Calculated properties

With PBE, we obtain for LiZr₂Si₂ (P4/mbm) a theoretical band gap of 0.00 eV. Calculations on Co₂TeO₆ (C2/m) with r²SCAN+U+rVV10 yield a theoretical band gap of 1.40 eV. With GW (G0W0@r²SCAN), we obtain for RuPSe (P2₁/c) a theoretical band gap of 1.70 eV. Calculations on LiCuMgS2 (P3m1) with an optimally tuned hybrid (PBE-based) yield a tuned share of exact exchange at short range of 27.0 % and a spread of the Wannier function that it's tuned on of 0.61 Å². With PBE, we obtain for LaSn (P4/mmm) a density of 7.07 g/cm³, an energy above competing phases of 77 meV/atom, a cohesive energy of 4.43 eV/atom and a states at Fermi level of 0.93 per eV per atom. With diffusion Monte Carlo on cohesion (with LDA's fixed nodes, against r²SCAN+rVV10), we obtain for BrF₃ (Cmc2₁) a correction by diffusion Monte Carlo to the cohesive energy of -0.26 eV per atom. With HSE06+D3, we obtain for ScSI (Pmmn) a volume of 27.8 Å³ per atom. With PBE, we obtain for NiBeP (Pnma) a theoretical band gap of 0.00 eV. Calculations on ordered Ba₀.₅Sr₀.₅Fe₂O₄ (Cmc2₁) with r2SCAN yield a largest atomic moment of 3.49 μB, a magnetisation of 0.00 T and a lead of parallel spins over the best other order of -451 meV per magnetic atom. With G0W0 with the Bethe-Salpeter equation (from r²SCAN), we obtain for InAlCl4 (Pnma) a theoretical optical gap by G0W0 and the Bethe-Salpeter equation of 5.56 eV, an energy of the lowest direct exciton by G0W0 and the Bethe-Salpeter equation of 5.62 eV and a theoretical binding energy of the exciton that the optical gap counts of 0.95 eV. With r²SCAN+rVV10, we obtain for TlAl₂AsO₆ (Cmcm) a shear modulus of 40 GPa and a Young's modulus of 103 GPa. Calculations on NaFeS₂ (R3̄m) with r²SCAN+rVV10 yield a largest atomic moment of 3.78 μB, a magnetisation of 0.00 T and a lead of parallel spins over the best other order of -96 meV per magnetic atom. Calculations on NaLiTcO₄ (Imma) with r2SCAN yield a density of 3.82 g/cm³, an energy above competing phases of 63 meV/atom and a cohesive energy of 4.70 eV/atom. With r²SCAN+D4, we obtain for hexagonal Ge₂Sb₂Te₅ (P3̄m1) an exfoliation energy of 14.9 meV/Å². With r2SCAN, we obtain for URhPtGaSi (Cmme) a theoretical band gap of 0.00 eV. With PBEsol, at 300 K with vibrations, we obtain for VRuRhZn (P4/nmm) a volume at 300 K with vibrations by PBEsol of 13.19 Å³ per atom. With HSE06, we obtain for Ti₂GeO₆ (C2/m) a formation energy of -2.66 eV per atom. Calculations on calcite-type GaBO3 (R-3c) with PBE yield a volume of 8.9 Å³ per atom. In the lab, it shows a volume of 8.53 Å³/atom (100 K, diffraction). Calculations on double perovskite Sr₂NiTeO₆ (C2/m) with PBEsol+DMFT at 600 K, paramagnetic yield a largest instantaneous local moment along one axis by DMFT of 1.90 μB, a paramagnet's largest lasting local moment along one axis by DMFT of 1.9 μB and a gap of the paramagnet by DMFT of 3.1 eV. In the lab, Sr2NiTeO6 (C2/m) shows an optical gap of 3.97 eV (at room temperature, by diffuse reflectance, on a powder). Calculations on double perovskite Ca₂NiWO₆ with PBE yield a density of 5.95 g/cm³, an energy above competing phases of 50 meV/atom and a cohesive energy of 5.89 eV/atom. Calculations on Na₃Fe₄S₆ (Cm) with r2SCAN yield a magnetic moment of 0.00 μB per atom. Calculations on Li4Mg3GeAs2 (P3m1) with HSE06 yield a theoretical least direct gap of 1.35 eV. Calculations on CdI2-type TiCl₂ with r2SCAN yield a magnetic moment of 0.00 μB per atom. Calculations on CeCrFeB6 (Imm2) with r2SCAN yield a volume of 9.1 Å³ per atom. With r2SCAN, we obtain for Ni₇In₂Si₈O₂₆ (P1) a volume of 10.2 Å³ per atom. Calculations on WO₂F₂ (Pmc2₁) with HSE06+D3 yield a theoretical band gap of 3.95 eV. Calculations on BaPb(BO3)2 (R-3) with PBE yield a theoretical band gap of 1.76 eV. Calculations on CsAg₃S₂ (P3̄m1) with r²SCAN+rVV10 yield a density of 4.98 g/cm³, an energy above competing phases of 21 meV/atom and a cohesive energy of 3.23 eV/atom. With r²SCAN+rVV10, we obtain for Cs₂NaMoBr₆ (Fm3̄m) a theoretical band gap of 2.17 eV. Calculations on ScMnCo₂ (Fm3̄m) with PBE yield a magnetic moment of 1.08 μB per atom. Calculations on YbMg2B6 (P6/mmm) with r2SCAN yield a largest atomic moment of 0.19 μB, a magnetisation of 0.03 T, a size of the spin polarisation at Fermi level of 38 % and a lead of parallel spins over the best other order of 0.0 meV per magnetic atom. With r²SCAN with independent particles and HSE06's gap, at long wavelengths, we obtain for K₂Cr₄O₁₃ (C2) (gap: HSE06, wavelength: 589, thickness: 500) a long-wave refractive index by independent particles of 1.91 and a long-wave birefringence by independent particles of 0.101.